C8H6Cl2CuN2 (space group C2/m) by r²SCAN+rVV10 -> volume per atom 11 Å3/atom; vs measured: volume = 11.11 Å³/atom (113 K, diffraction)
Rb₂Sr₂IrO₆ (space group C2/m) by r²SCAN -> volume per atom 19 Å3/atom
FrHg3Cl7 (space group C2/m) by r²SCAN+rVV10 -> volume per atom 28 Å3/atom
SiH2Cl2 (space group Fdd2) by r²SCAN+rVV10 -> volume per atom 20 Å3/atom